Computed values

GaAl2As3 in P3m1, +0.5% biaxial strain in the (0001) plane
functional: revPBE+D3(BJ)
volume: 23 Å3/atom

cubic ZnSe
functional: RPBE+D3
volume: 23 Å3/atom
experiment: volume 22.76 Å³/atom (diffraction)

Ge2SeTe in P3m1, ε_[11-20] = +1.5%, uniaxial
functional: DFT-PBEsol
calculated smallest direct gap: 0.283 eV

LaBrCl2 in Pm, ε_[100] = -1.5%, uniaxial
functional: PBE0@PBE
calculated smallest direct gap: 6.904 eV

indite (FeIn2S4), ferromagnetic configuration
functional: DFT-PBEsol
net magnetization: 0.6 μ_B/atom

ScIn2GaO6 in R-3, 100% unlike-species pairs, R-3 ordering
functional: DFT-PBEsol
remark: doubtful: it includes the strain energy of another functional's geometry
energy relative to the R3 ordering: 3.197 meV/atom

YSc2InN4 in Pmm2, +2% equibiaxial strain in (001), other strain components zero
functional: DFT-PBEsol
hole effective mass (harmonic mean over directions): 0.371 mₑ
strain energy per atom: 13.22 meV/atom
mean in-plane normal stress in the tension-positive convention: 8.515 GPa

GeSi5N8 in Pm
functional: DFT-PBEsol
volume: 11 Å3/atom

alumotantite (AlTaO4), +2% strain along the [010] axis, no transverse cell relaxation
functional: DFT-PBEsol
avg. NN distance r_NN: 1.901 angstrom
minimum first-shell distance around Ta: 1.928 angstrom
first-shell Ta bond distance (max.): 2.097 angstrom

Sr3Si2Sb4 in C2/c
functional: SevenNet-l3i5 (machine-learned potential)
remark: without LO-TO splitting
ω_max(Γ): 402 cm⁻¹

Ti5Al2C3 MAX phase, +2% strain along the [1-100] axis, no transverse cell relaxation
functional: DFT-PBEsol
DOS within ~0.2 eV of E_F: 0.313 states/eV per atom
strain energy per atom: 5.315 meV/atom
applied uniaxial stress (σ > 0 for tension): 6.616 GPa

rock-salt PbSe in Fm-3m, -3% uniaxial strain along [111], other dimensions held
functional: GW (G0W0 from PBE)
calculated smallest direct gap: 0.454 eV
experiment: unstrained PbSe (rocksalt, Fm-3m): smallest direct gap 0.29 eV (300 K)

Cu2InGaO4 in P-3m1, same cell size and shape as Cu2InAlO4
functional: hybrid DFT (HSE06)
calculated smallest direct gap: 3.243 eV

Zn4S3Te in Cm, -1% biaxial strain parallel to (001)
functional: DFT (r2SCAN)
a-axis length: 14.46 angstrom
cell parameter along the b axis: 3.905 angstrom
lattice parameter c: 6.824 angstrom
density ρ: 4.701 g/cm³
avg. NN distance r_NN: 2.367 angstrom
minimum first-shell distance around Zn: 2.318 angstrom

ZrSnTe4, free-standing 2D crystal
functional: DFT (LDA)
DOS within ~0.2 eV of E_F: 0.346 states/eV per atom

NiCo2O4 in Fd-3m
functional: DFT (r2SCAN)
volume: 9 Å3/atom

4H-Au in P63/mmc
functional: DFT-PBEsol
remark: doubtful
volume: 17 Å3/atom
experiment: Au (Fm-3m): volume 16.96 Å³/atom (diffraction)

CoNi3Si4 in R3
functional: DFT (LDA)
remark: doubtful: it includes the strain energy of another functional's geometry
ΔE_f: -0.5 eV atom⁻¹

Mo4S2Se3Te3 in P3m1
functional: DFT (LDA)
volume: 21 Å3/atom

BaSrTi2O6 in P4/mmm, ε_[110] = +2%, uniaxial
functional: DFT-PBE
mean lateral strain ε_lat: -0.505 %

Au2BiScO4 in P-3m1, same cell size and shape as Au2BiGaO4
functional: DFT (r2SCAN)
effective mass of electrons: 0.44 mₑ

FeZn5O6 in Cm
functional: DFT-PBE
net magnetization: 0.4 μ_B/atom

Ta3Mo3N4 in P4mm, +2.25% shear strain between [110] and [001]
functional: DFT-PBE
strain energy per atom: 2.458 meV/atom
shear stress σ_s: 2.990 GPa

Al2O3 in P-3m1
functional: DFT-PBEsol
remark: without LO-TO splitting
ω_max(Γ): 714 cm⁻¹
experiment: Al2O3 (corundum, R-3c): highest zone-centre phonon 751 cm⁻¹ (ceramic, Raman backscattering)

CaPbHf2O6 in Amm2
functional: HSE06@PBE
calculated VBM–CBM gap: 4.5 eV

CdPbSeTe in R3m
functional: MACE-MPA-0 (machine-learned potential)
lowest q = 0 optical phonon frequency ν_opt (minus sign if imaginary): 46.58 cm⁻¹

TiPtAl2 in Fm-3m
functional: WC
calculated VBM–CBM gap: 0.0 eV

SrAl2ZrO6 in Imm2, +1.6% biaxial strain in the (001) plane
functional: DFT-PBE
hole effective mass (harmonic mean over directions): 1.299 mₑ
strain energy per atom: 4.517 meV/atom
mean in-plane normal stress in the tension-positive convention: 4.430 GPa

HgZn2Se3 in Immm
functional: PBE+D3
ΔE_f: -0.3 eV atom⁻¹

Sb2Se2Te in R-3m, +3% equibiaxial strain in (0001), other strain components zero
functional: PBE0@PBE
calculated smallest direct gap: 1.020 eV

B1 VC, at a pressure of 15 GPa
functional: GFN1-xTB (tight binding)
remark: without LO-TO splitting
ω_max(Γ): 494 cm⁻¹

MgBeTe4 in P21/c
functional: DFT-PBE
effective mass of electrons: 0.32 mₑ